compound  space group  system  functional  remark  result  lab value
rhombohedral GST-124  #166  Ga_Ge, 1 in every 4 substituted  TPSS  -  density of states within about 0.4 eV of the Fermi level 0.465 states/eV per atom  -
L12 Fe3Ni  Pm-3m  -  revPBE  -  net moment 1.62 μB/atom  -
TaVO4  Cmmm  (100) surface, 9.8 Å film  PBEsol  -  mean distance to the nearest neighbour 1.915 Å; distance between the film's outermost nuclei 8.893 Å; shortest distance between two atoms 1.786 Å  -
α′-InAg3(111)  #221  12.2 Å thick  PBE  -  density of states within about 0.2 eV of the Fermi level 0.369 states/eV per atom  -
trigonal ordered Sn0.25Si0.25Ge0.5  #156  V_Sn (q = 0) (site 3 of 3), 36-atom cell, μi = μi(pure element)  PBE  doubtful  defect formation energy 1.79 eV  -
Cd4ZnTe5  Imm2  -  PET-MAD-S 1.6 (machine-learned potential)  -  energy of formation -0.58 eV/atom  -
corundum-type indium sesquioxide  #167  -  PBEsol  -  volume 12.7 Å³/atom  volume = 12.61 Å³/atom (diffraction)
karrooite (magnesium dititanate)  -  (001) surface, 15.2 Å thick  vdW-DF2  doubtful: it includes the strain energy of another functional's geometry  surface energy 1.17 J/m2  -
rhombohedral ordered In0.25Ga0.5Al0.25Sb  #160  -  PBEsol  -  lattice constant a 4.406 Å; lattice constant c 43.18 Å  -
cubic LuY3N4  #221  -  PET-MAD-S 1.6 (machine-learned potential)  -  bulk modulus 151 GPa  -
orthorhombic CuNi2Ir  #47  -  LDA  -  net moment 0.00 μB/atom  -
orthorhombic GaSc2N3(010)  #71  6.7 Å thick  r2SCAN  doubtful: it includes the strain energy of another functional's geometry  surface energy 1.13 J/m2  -
tetragonal Cu2Ca3O4Cl2  #139  -  PBE  -  lattice constant a 3.876 Å; lattice constant c 21.82 Å; density 3.873 g/cm³; mean distance to the nearest neighbour 2.254 Å; shortest distance between two atoms 1.940 Å  a = 3.863 Å (powder)
vacancy-ordered double perovskite rubidium hexabromostannate(IV)  -  (111) surface, 18.4 Å thick  r2SCAN  -  mean distance to the nearest neighbour 2.865 Å; distance between the film's outermost nuclei 15.46 Å; shortest distance between two atoms 2.611 Å  -
orthorhombic MgHg2STe2(100)  #44  8.9 Å thick  HSE06  -  calculated band gap 1.38 eV  -
Cu3Si  I4/mmm  (100) surface, 5.4 Å film  PBE  -  density of states within about 0.2 eV of the Fermi level 0.403 states/eV per atom  -
hexagonal CuNb  #194  -  PBEsol  -  volume 15.9 Å³/atom  -
monoclinic ordered Ta0.25Nb0.75P  #5  -  PBEsol  -  mean distance from Nb to its 6 nearest neighbours 2.521 Å; mean distance from Ta to its 6 nearest neighbours 2.521 Å  -
TiTaSi2  Immm  -  PET-OMat-S (machine-learned potential)  without LO-TO splitting  top optical phonon 383 cm-1  -
cubic ordered Ba0.25Sr0.75  #225  -  PBE  -  volume 59.3 Å³/atom  -
rhombohedral BiSbSe2Te  #160  two-dimensional structure, number of layers: 2  rVV10  -  calculated smallest direct gap 0.528 eV  bulk BiSbSe2Te (alloy, R-3m): band gap = 0.26 eV (5 K, onset of infrared transmittance)
β-HgS  F-43m  -  LDA  doubtful  longitudinal speed of sound in a polycrystal 3.311 km/s; transverse speed of sound in a polycrystal 1.330 km/s; elastic Debye temperature 153.7 K  HgS (cinnabar, P3121): longitudinal speed of sound = 2.4 km/s, transverse speed of sound = 1.27 km/s; HgS (phase not stated): Debye temperature = 152 K (calorimetric, extrapolated to 0 K)
BeZn3S3Se  P3m1  -  HSE06  -  calculated widest gap near the Fermi level 3.202 eV; calculated gap between filled and empty levels 3.202 eV  -
monoclinic ordered Sn0.5Ge0.5Sb2TeS3  #8  -  SevenNet-0 (machine-learned potential)  doubtful: it includes the strain energy of another functional's geometry  energy of mixing from SnGeSb4Te8 and SnGeSb4S8 in the Cm structure -1.993 meV/atom  -